Calculated properties

Within PBE, A15 V<sub>3</sub>Pt (Pm-3n) is found to have a formation energy from the elements of -0.44 eV/atom.
Within PBE, CeTi<sub>2</sub>Ga<sub>2</sub>Sb (P4mm) is found to have a formation energy from the elements of -0.28 eV/atom.
Within PBE, Mn<sub>2</sub>Si<sub>5</sub> (P4/mmm) is found to have a formation energy from the elements of -0.20 eV/atom.
Within PBEsol, yttrium hexaboride (Pm-3m) is found to have a formation energy from the elements of -0.40 eV/atom.
Within PET-OMat-S (machine-learned potential), TiNb<sub>3</sub>Cu<sub>6</sub>Al<sub>2</sub> (P-3m1) is found to have a formation energy from the elements of -0.03 eV/atom.
ZrTiV<sub>4</sub>Si<sub>12</sub> (P2) was studied in MACE-MPA-0 (machine-learned potential), where its formation energy from the elements equals -0.47 eV/atom.
Within r2SCAN+rVV10, scandium tantalate (I-4m2) (remark: doubtful: it includes the strain energy of another functional's geometry) is found to have a formation energy from the elements of -3.51 eV/atom.
Within MACE-MPA-0 (machine-learned potential), Pd<sub>3</sub>Ni<sub>3</sub>Zn<sub>2</sub>N<sub>2</sub> (P4mm) is found to have a formation energy from the elements of -0.02 eV/atom.
Mn<sub>3</sub>Co<sub>6</sub>In<sub>2</sub>Sb (P-3m1) was studied in PET-OMat-S (machine-learned potential), where its formation energy from the elements equals -0.03 eV/atom.
Within PET-OMAD-S (machine-learned potential), GaAlP<sub>2</sub> (R3m) is found to have a formation energy from the elements of -0.30 eV/atom.
Within PBE, Mg<sub>4</sub>GeSiO<sub>8</sub> (I-4) is found to have a formation energy from the elements of -2.52 eV/atom.
Experimentally, Fe2TiO4 (Fd-3m) has a formation enthalpy of -1488.5 kJ/mol (ulvospinel, 298 K). Within r2SCAN, iron orthotitanate (Fd-3m) (remark: doubtful: it includes the strain energy of another functional's geometry) is found to have a formation energy from the elements of -2.19 eV/atom.
europium(II) hydride (Fm-3m) was studied in r2SCAN (remark: doubtful: it includes the strain energy of another functional's geometry), where its formation energy from the elements equals -0.67 eV/atom.
Within PBE, YGaAl<sub>2</sub>O<sub>6</sub> (R32) is found to have a formation energy from the elements of -2.75 eV/atom.
Within PBE+U, BaGdFe4O7 (P21) is found to have a formation energy from the elements of -2.23 eV/atom.
Ta<sub>2</sub>Zr<sub>4</sub>CN<sub>5</sub> (P3m1) was studied in PBE, where its formation energy from the elements equals -1.08 eV/atom.
Zn<sub>5</sub>HgSe<sub>6</sub> (P3m1) was studied in SevenNet-0 (machine-learned potential), where its formation energy from the elements equals -0.62 eV/atom.
Measurements on HfSiO4 (I41/amd) find a formation enthalpy of -2050 kJ/mol (powder, 298 K, drop solution calorimetry). HfSiO4 (Pmc21) was studied in LAK (remark: doubtful: it includes the strain energy of another functional's geometry), where its formation energy from the elements equals -3.31 eV/atom.
Pb<sub>2</sub>SnTiO<sub>6</sub> (R3m) was studied in PBEsol, where its formation energy from the elements equals -1.95 eV/atom.
Within r2SCAN, SnGe13 (Cm) (remark: doubtful: it includes the strain energy of another functional's geometry) is found to have a formation energy from the elements of 0.03 eV/atom.
InPS<sub>2</sub>Te<sub>2</sub> (C2) was studied in PBE+D3(BJ), where its formation energy from the elements equals -0.13 eV/atom.
ZrRuNiSi<sub>2</sub> (I-4m2) was studied in PBE, where its formation energy from the elements equals -0.79 eV/atom.
TaNbO<sub>5</sub> (P1) was studied in MACE-MPA-0+D3(BJ) (machine-learned potential), where its formation energy from the elements equals -2.80 eV/atom.
Within LDA, CdCrTe<sub>2</sub> (R3m) (remark: doubtful: it includes the strain energy of another functional's geometry) is found to have a formation energy from the elements of 0.13 eV/atom.